r2SCAN+D3(BJ) predicts that CdMg₂Bi₂ [P-3m1] has a calculated band gap of 0.0 eV.

WC gives Ti5NiBSi2 [Amm2] a calculated band gap of 0.0 eV.

rev-vdW-DF2 predicts that PtMoS₄ [P2/m] (pressure: 1 GPa) has a calculated band gap of 0.0 eV.

HSE06 predicts that CdSb₂TiS₆ [R3] has a calculated band gap of 1.4 eV.

optB88-vdW predicts that TlInS2 [I4/mcm] (on the lattice of TlInSe2) has a calculated band gap of 1.1 eV. Experimentally, unstrained TlInS2 (monoclinic layered, C2/c) has a band gap of 2.23 eV (300 K, optical measurements).

HSE06@PBE predicts that Ge₃SSe₂ [P-3m1] (remark: doubtful: the step to a band edge, which was taken from another method's bands, may not hold here) has a calculated band gap of 0.0 eV.

PBEsol gives WC [Fm-3m] (-1.5% (110) biaxial strain, out-of-plane dimension fixed) a calculated band gap of 0.0 eV. In the lab, unstrained WC (cubic, Fm-3m) shows a band gap of 0 eV (a metal, no gap).

PBE0 gives GaSe [I4/mcm] (ε_[110] = +2.4%, uniaxial) (remark: doubtful) a calculated band gap of 1.3 eV. Measurements on unstrained GaSe (phase not stated) find a band gap of 2.02 eV (298 K).

HSE03 predicts that SiO2 [P3221] (at 9 GPa) has a calculated band gap of 7.8 eV. As measured, SiO2 (α-quartz, P3121) at ambient pressure has a band gap of 8.9 eV.

optB88-vdW gives ordered Ge₁.₅Si₁.₅N₄ [P-6] (uniaxial [0001] strain of +2%, laterally clamped) a calculated band gap of 2.7 eV.

vdW-DF-cx predicts that CuTlF₄ [R-3m] has a calculated band gap of 0.0 eV.

PW91 predicts that ordered Mg₀.₇₅Zn₀.₂₅O [R-3m] has a calculated band gap of 3.4 eV.

PBE0 predicts that ordered Zr₀.₅Ti₀.₅O₂ [I-4m2] has a calculated band gap of 4.4 eV. As measured, Zr0.5Ti0.5O2 (alloy, Pbcn) has a band gap of 3.65 eV (diffuse reflectance at room temperature).

GFN1-xTB (tight binding) gives ordered Si₀.₅Ge₀.₅ [P3m1] (biaxially strained by +2% in the (10-10) plane) (remark: doubtful: the gap is so narrow that the bands may be crossed or inverted) a calculated band gap of 0.1 eV. As measured, Si0.5Ge0.5 (alloy, amorphous) has an optical gap of 1.45 eV (film, hydrogenated a-Si,Ge:H, about 50 at.% Ge, glow discharge, Tauc plot).

PBE0@PBE predicts that Ba₃WO₆ [R-3] (biaxially strained by +0.8% in the (0001) plane) has a calculated band gap of 5.4 eV.

rev-vdW-DF2 gives ordered Mo₀.₅W₀.₅Se₁.₂₅Te₀.₇₅ [P3m1] a calculated band gap of 0.5 eV.

GW (G₀W₀@PBE) predicts that SnSi4C5 [P3m1] (+1.5% biaxial strain in the (11-20) plane) has a calculated band gap of 1.2 eV.

r2SCAN gives K₂Zn₆O₇ [P4₂/mnm] (+1.5% (100) biaxial strain, out-of-plane dimension fixed) a calculated band gap of 1.3 eV.

GW (G₀W₀@PBE) gives KNbO₃ [Pm-3m] a calculated band gap of 2.3 eV.

PBE0@PBE predicts that hexagonal ZnSe has a calculated band gap of 2.9 eV. In experiments on it, the band gap is 2.8 eV (wurtzite, 0 K, direct).

PBE gives AuAlTe₂ [P3m1] (-3.6% (0001) biaxial strain, out-of-plane dimension fixed) a calculated band gap of 0.0 eV.

rSCAN predicts that Na2CO3 [C2/m] has a calculated band gap of 4.5 eV.

GW (G₀W₀@PBE) gives ordered Sc₀.₅In₀.₅N [P3m1] a calculated band gap of 1.7 eV.

HSE06 predicts that Sc3AlN4 [Pmmm] has a calculated band gap of 1.3 eV.